Computed values

PBEsol predicts that the PdPtSn8(100) surface [C222] (9.6 Å film) has a mean distance to the closest neighbouring atom of 2.686 Å, a slab thickness between the outermost nuclei of 8.888 Å and a separation of the closest pair of atoms of 2.647 Å.

PBE predicts that the (010) surface of MgLa2TiO6 [P21/c] (11.3 Å film) has an electron affinity of 2.76 eV.

PBE0 predicts that neutral bismuth on the thallium site (Bi_Tl) in BiSe2Tl [R-3m] (28-atom cell) (remark: doubtful) has a net μ_spin per cell of 0.000 Bohr magnetons.

PET-OMAD-S (machine-learned potential) gives AlIn3AsSb3 [Amm2] a ΔHf of -0.09 eV atom⁻¹.

r2SCAN+D3(BJ) gives the N2OSi2(010) surface [Cmc2_1] (11.0 Å film) a calculated smallest direct gap of 3.828 eV.

PW91 predicts that the In3Ni2(0001) surface [P-3m1] (10.5 Å film) has a D(E) averaged from about 0.2 eV below to about 0.2 eV above EF of 0.460 states/eV per atom.

PBE gives a neutral tungsten vacancy (V_W) in As2W [C2/m] (36-atom cell, As-rich) an energy of formation of 0.45 eV.

PBE+D3(BJ) predicts that neutral selenium on the tellurium site (Se_Te) (site 1 of 2) in Cd6S3SeTe2 [P3m1] (36-atom cell, from the pure elements) (remark: doubtful: it includes the strain energy of another functional's geometry) has an energy of formation of -0.85 eV.

PBEsol predicts that the HfSn2(0001) surface [P6_222] (5.1 Å film) has a D(E) averaged from about 0.2 eV below to about 0.2 eV above EF of 0.902 states/eV per atom.

PBE gives a substitutional phosphorus impurity at the selenium site (P_Se) in AgCrSSe [R3m] (1 in 7) a net μ_spin per cell of 20.01 Bohr magnetons and a maximum atom-resolved spin moment of 2.713 Bohr magnetons.

PBEsol gives InAl4BN6 [Cm] an average distance between Al and its 4 nearest neighbours of 1.897 Å and an average distance between B and its 4 nearest neighbours of 1.702 Å.

PBE predicts that a neutral potassium vacancy (V_K) in K2NbO6Ta [P4/mmm] (40-atom cell) has an average outward displacement of the defect's nearest neighbors of 0.019 Å and a max. displacement of host atoms of 0.142 Å.

PBE+D3 gives the alpha-H2Mg(001) surface [P4_2/mnm] (6.0 Å film) (remark: doubtful: it includes the strain energy of another functional's geometry) a surface formation energy of 0.86 J/m^2.

r2SCAN+D3(BJ) predicts that OSn [Pmn2_1] has a V/N of 19.2 Å³ per atom. In the lab, OSn (P4/nmm) shows a volume of 17.46 Å³/atom (diffraction).

HSE06@PBE predicts that HfO4Zr [P-4m2] has a calculated largest energy gap near the Fermi level of 6.304 eV and a calculated HOMO-LUMO energy gap ΔEHL of 6.304 eV.

PBEsol gives a neutral N vacancy (site 3 of 3) in Al5GaN6 [P31m] (36-atom cell) a net μ_spin per cell of 0.998 Bohr magnetons and a maximum atom-resolved spin moment of 0.175 Bohr magnetons.

r2SCAN gives the ilmenite CdO3Ti(10-11) surface [R-3] (17.4 Å film) an IP of 6.39 eV.

PBE predicts that a thin film exposing the (010) face of GeO4Pb (about 10 Å thick ({110} on the underlying tetragonal axes), with Se for the outermost O) has an E_vac − EF of 5.85 eV.

PBEsol predicts that the NaSb(001) surface [P2_1/c] (5.6 Å film) has an electron affinity of 2.20 eV.

PBE predicts that Fe [Fm-3m] (remark: doubtful) has a maximum atom-resolved spin moment of 0.001 Bohr magnetons. Experiment gives Fe (γ, Fm-3m) an ordered moment of 0.7 μB (for Fe, neutron diffraction).

r2SCAN+rVV10 gives the (11-20) surface of PbSnSTe [R3m] (6.5 Å film) a calculated E_gap of 0.44 eV.

MACE-MPA-0 (machine-learned potential) predicts that the CdHgS3Zn(11-20) surface [P3m1] (4.0 Å film) has a surface formation energy of 0.19 J/m^2.

LDA predicts that a thin film exposing the (100) face of AsNbP (about 8 Å thick (on the ordered crystal's own axes)) has a calculated E_gap of 0.00 eV.

LDA gives the rutile IrO2(100) surface (11.4 Å film) (remark: doubtful: it includes the strain energy of another functional's geometry) a surface formation energy of 2.59 J/m^2.

PET-OMAD-S (machine-learned potential) predicts that the HfN2Ta(11-20) surface [P-6m2] (9.0 Å film) has a surface formation energy of 2.49 J/m^2.

LDA predicts that a substitutional lead impurity at the hafnium site (Pb_Hf) in HfNTi [Cmmm] (25% Pb) has a D(E) averaged from about 0.4 eV below to about 0.4 eV above EF of 0.566 states/eV per atom.

r2SCAN gives the CGeSi2(11-20) surface [R3m] (8.8 Å film) a calculated E_gap of 0.00 eV.

PBEsol predicts that the Al2As3GaInSb(010) surface [Cm] (4.2 Å film) has an IP of 5.29 eV.

vdW-DF-C09 predicts that a substitutional gold impurity at the manganese site (Au_Mn) in ilmenite-type GeMnO3 (1 in 8) has a net μ_spin per cell of 4.055 Bohr magnetons and a maximum atom-resolved spin moment of 4.476 Bohr magnetons.

PBEsol predicts that the AlAsGa2Sb2(11-20) surface [P3m1] (4.2 Å film) has an IP of 5.08 eV.

PET-OMat-S (machine-learned potential) predicts that a neutral nitrogen vacancy (V_N) (site 1 of 3) in CMo3N3Nb [P3m1] (32-atom cell, from the pure elements) has an energy of formation of 1.49 eV.

PET-OMat-S (machine-learned potential) predicts that As2Ga5P2Sb [I-4m2] has an elastic tensor component C44 of 48.49 GPa, a Poisson's ratio νH in the Hill approximation of 0.236, a Vickers hardness predicted by an empirical model of 5.842 GPa, a polycrystalline longitudinal elastic wave velocity vl of 4.845 km s⁻¹, a transverse sound velocity vt of the polycrystalline aggregate of 2.847 km s⁻¹ and a Debye temperature from elastic constants of 326.9 K.